When KNaO (F-43m, No. 216) (at 10 GPa) is calculated with r²SCAN, the V/N is 15.2 Å3/atom.
We ran PBE+D3 on t-Te (+2.4% biaxial strain in the (0001) plane) and found that its V/N is 34.0 Å3/atom. Experimentally, unstrained Te (P3221) has a volume of 33.77 Å³/atom (diffraction).
We ran LDA on RbCd2AsSe (I-4m2, No. 119) and found that its V/N is 31.8 Å3/atom.
We ran r²SCAN on RbKNb2O6 (P4/mmm, No. 123) and found that its V/N is 13.0 Å3/atom.
When NaAlTe2 (Amm2, No. 38) is calculated with PBE+D3(BJ), the V/N is 27.6 Å3/atom.
We ran PBEsol on Cd4Zn2SSe5 (P3m1, No. 156) (-1% biaxial strain in the (0001) plane) and found that its V/N is 25.4 Å3/atom.
When MgZnO2 (P-6m2, No. 187) (-1.5% biaxial strain in the (10-10) plane) is calculated with WC, the V/N is 11.1 Å3/atom.
We ran rev-vdW-DF2 on HfZrO4 (Pc, No. 7) and found that its V/N is 11.2 Å3/atom.
When MnZnTe2 (Cm) (-0.75% biaxial strain in the (010) plane) is calculated with PBE, the V/N is 29.7 Å3/atom.
When SiGe (P-3m1) (-3% uniaxial strain along [0001]) is calculated with PBEsol, the V/N is 21.0 Å3/atom.
We ran PBEsol on TiGe (F-43m, No. 216) and found that its V/N is 23.9 Å3/atom.
When Zn3P2 (Pn-3m, No. 224) is calculated with PBEsol, the V/N is 17.7 Å3/atom. Measurements on Zn3P2 (P42/nmc) find a volume of 18.59 Å³/atom (diffraction).